Formula; Space group; Case; measured; Theory; Remark; Static permittivity
scheelite-type HfSiO4; -; under biaxial strain of +2.4% in the (110) plane, other dimensions fixed; unstrained HfSiO4 (I41/amd): static permittivity 9.71 (powder, LCR meter at 1 MHz); PBEsol; -; 16.3
TaRbF6; Fm-3m; +1% [111] uniaxial strain; -; PBEsol; -; 3.6
Ga3AlCa6As8; P1; -; -; PBEsol; doubtful; 21.6
ScLaSe3; Pnma; -; -; r2SCAN; -; 22.7
CaLi2Br4; C2/m; -; -; r2SCAN+D3(BJ)-ATM; -; 5.6
CdMg2O3; Immm; -; -; PBEsol; -; 18.9
BaSrMgAs2; Cmc21; at 0.5 GPa; -; PBEsol; doubtful; 16.6
W2InScN6; Pm; -; -; PBEsol; -; 26.6
AlInCaTe4; P4/nbm; -; -; r2SCAN; doubtful; 13.9
Ba3B2Hf3O12; P-62m; -; -; r2SCAN; -; 19.5
InBiS3; P21/m; -; -; r2SCAN; -; 36.6
zinc-blende CdS; -; [001]–[110] shear strain: +6.75%; unstrained CdS (P63mc): static permittivity 9.53 (compressional-mode transducer orientation); PBEsol+D3(BJ); doubtful; 9.7
Zn2Si2P3As; C2; -; -; r2SCAN; -; 11.6
Be4Na4AsP3; I4mm; at 9 GPa; -; r2SCAN+D4; -; 10.2
Ca3NF3; Pm-3m; -; -; PBEsol; -; 11.8
NbAlO4; F-43m; at 6 GPa; NbAlO4 (C2/m) at ambient pressure: static permittivity 12 (ceramic, microwave frequency); PBEsol; -; 3.8